DFT results

Task: estimate the HSE06 result for the SnSSe (1 1 0) surface [I41md] (10.6 Å film).
Answer: theoretical smallest direct gap 1.326 eV

Q: What does PBE give for Li2GeS3 [Cc]?
A: The lattice constant a is 6.661 Å, the lattice constant b is 12.01 Å, the lattice constant c is 6.490 Å, the density is 2.420 g/cm³, the mean distance to the nearest neighbour is 2.285 Å and the β of the conventional cell is 105.0 °.

Q: What does LDA give for 3C-SiC?
A: The lattice constant a is 4.335 Å.
Measurements on it find a = 4.36 Å (3C, 300 K).

Task: estimate the PBE result for SnGeSi2O8 [P1].
Answer: volume 16 Å³ per atom

Task: estimate the LDA result for a neutral Sb monovacancy (next to 1 Se and 5 Te) in a sheet of Bi2Sb2Se3Te3 (20-atom cell) (remark: doubtful).
Answer: work function 5.9 eV

Task: estimate the r2SCAN+D4 result for S on the N site (site 2 of 2) in B3C6PN2 [P1] (1 in 8).
Answer: theoretical widest gap near the Fermi level 1.761 eV and theoretical gap between filled and empty levels 0.000 eV

Task: estimate the HSE06@PBE result for the BiSeI (0 1 0) surface [Pnma] (6.3 Å film).
Answer: theoretical band gap 2.2 eV
Experimentally, bulk BiSeI (Pnma) has a band gap of 1.3 eV (experimental value quoted from Springer Materials).

Q: What does r2SCAN give for I substituting for Se (next to 3 Bi) in a sheet of Bi3SbSe3Te3 (1 in 6)?
A: The lattice constant a is 4.392 Å, the lattice constant b is 7.406 Å, the height between the outermost atoms is 7.564 Å, the mean distance from the doped site to its 3 nearest neighbours is 3.266 Å and the change in area per atom is 3.562 %.

Task: estimate the r2SCAN result for WN [P63mc].
Answer: lattice constant a 2.903 Å, lattice constant c 6.443 Å, density 13.97 g/cm³, mean distance to the nearest neighbour 1.999 Å and shortest distance between two atoms 1.999 Å
As measured, WN (hexagonal, P-6m2) has a density of 15940 kg/m³.

Q: What does PBEsol give for neutral Sn on the Ge site (next to 3 Ge and 1 Sn) in SnGe4Si [P3m1] (24-atom cell, from the pure elements)?
A: The formation energy is 0.1 eV.

Task: estimate the MACE-MPA-0+D3(BJ) (machine-learned potential) result for a neutral O interstitial in Ba2ZrTiO6 [P4mm] (30-atom cell, from the pure elements).
Answer: formation energy 1.3 eV

Task: estimate the PBE result for Ga4PN3 [P-43m].
Answer: volume 14 Å³ per atom

Task: estimate the HSE03 result for NaLiTaNbO6 [R3].
Answer: theoretical widest gap near the Fermi level 4.460 eV and theoretical gap between filled and empty levels 4.460 eV

Task: estimate the SevenNet-l3i5 (machine-learned potential) result for As on the N site (site 1 of 6) in In5AlN6 [P3m1] (1 in 18).
Answer: substitution energy 1.4 eV

Q: What does SCAN give for the Cu2GeSe3 (0 1 0) surface [Cc] (17.6 Å film)?
A: The ionization potential is 5.0 eV.

Q: What does PBE give for In5AlSb6 [Cm]?
A: The bulk modulus is 38 GPa.